First-principles data

| Formula | Symmetry | System | Functional | Remark | Result | lab value |
|---|---|---|---|---|---|---|
| Hf2SnV2Se10 | P-3m1 | - | PBEsol | - | net magnetization 0.15 μB per atom | - |
| VCu3 | P63/mmc | - | HSE06 | not the ground state; without LO-TO splitting | highest optical phonon frequency at Γ 254 1/cm | - |
| MgMn4S4Te | I-4m2 | - | MS2 | - | maximum site-projected spin moment 4.429 μ_B | - |
| ordered Ga0.8Al0.2As | I-4 | +0.5% biaxial strain in the (001) plane | GFN1-xTB (tight binding) | - | lowest q = 0 optical phonon frequency ν_opt (minus sign if imaginary) 73.19 1/cm | - |
| Mn3FeB3C | Pm | +1.6% biaxial strain in the (001) plane | HISS | - | calculated band gap Eg 0.00 eV | - |
| Sr2Ge3Se8 | C2/m | at 1 GPa | r2SCAN | - | distance from Ge to its farthest first-shell neighbor 2.666 Å; ΔV/V -2.103 % | - |
| SrMnSeO6 | P312 | on the lattice of SrMnSO6 | r2SCAN | - | maximum site-projected spin moment 2.530 μ_B; orbital contribution to the magnetic moment of the most magnetic element -0.015 μ_B | - |
| Ca4PtAg | C2/c | +1.6% biaxial strain in the (001) plane | PBEsol | - | calculated band gap Eg 0.00 eV | - |
| K4Na2AsBi | P-6m2 | - | r2SCAN | - | C13 6.82 GPa; C33 29.77 GPa; C44 8.50 GPa; Poisson's ratio νH in the Hill approximation 0.234; longitudinal sound velocity vl (polycrystalline) 3.241 km s⁻¹; shear sound speed (polycrystalline) 1.909 km s⁻¹ | - |
| MoSn2S4Se2 | C2/m | - | r2SCAN+rVV10 | - | calculated band gap Eg 0.00 eV | - |
| Pb2SSe | Pmn21 | - | r2SCAN | - | average volume per atom 28.2 A^3/atom | - |
| ZrMn2Pd9 | P4/mmm | -1.2% uniaxial strain along [100] | OFR2 | - | electronic density of states near the Fermi level (within about 0.4 eV) 0.704 states/eV per atom; spin polarisation near the Fermi level 5.16 %; maximum site-projected spin moment 3.946 μ_B | - |
| La2Li3AlGe4 | P-4m2 | - | SCAN+rVV10 | doubtful: it includes the strain energy of another functional's geometry | E_f -0.70 eV atom⁻¹ | - |
| tetragonal rutile SnO2 | - | +1.5% biaxial strain in the (100) plane | HSE06 | - | calculated direct band gap 2.744 eV; directionally averaged hole effective mass (harmonic mean) 1.431 mₑ; energy difference ΔE with respect to the unstrained lattice 5.059 meV per atom; average in-plane stress (σxx + σyy)/2 (tensile > 0) 4.449 GPa | SnO2 (P42/mnm): band gap = 3.6 eV (n-type) |
| antiperovskite Li3SeH | - | +1% biaxial strain in the (111) plane | HSE06 | - | calculated band gap Eg 4.43 eV | - |
| CuAlF4 | P-43m | at 4 GPa | PBEsol | doubtful | directionally averaged hole effective mass (harmonic mean) 7.992 mₑ | - |
| RhInCu2 | Pmm2 | - | PBEsol | - | θD^el 322.8 K | - |
| CoSb2-type IrN2 | - | - | r2SCAN | - | effective mass of electrons 1.48 mₑ | - |
| ordered SnSe0.5Te0.5 | Pmn21 | on the lattice of Ge2SeTe | LDA | - | electronic density of states near the Fermi level (within about 0.2 eV) 0.077 states/eV per atom | - |
| C8H20AsLiO4 | C2/c | at 12 GPa | PBEsol+D3(BJ) | - | maximum site-projected spin moment 0.719 μ_B | - |
| Pt3Ni3GeSi5 | P4mm | - | r2SCAN | - | crystal density 10.10 g cm⁻³; avg. NN distance rNN 2.353 Å; lattice parameter a 3.318 Å; length of lattice vector c 14.55 Å; mean distance between the Pt site and its first-shell neighbors 2.633 Å | - |
| Rb2K2Cd2SnSi | Amm2 | - | MACE-MPA-0 (machine-learned potential) | - | E_f -0.08 eV atom⁻¹ | - |
| ordered Cu5Al0.5In0.5 | P-62m | - | PBEsol | - | electronic density of states near the Fermi level (within about 0.4 eV) 0.282 states/eV per atom | - |
| C14H16Ag2N6O8 | P-1 | - | rVV10 | - | average volume per atom 10.0 A^3/atom | volume = 9.93 Å³/atom (173 K, diffraction) |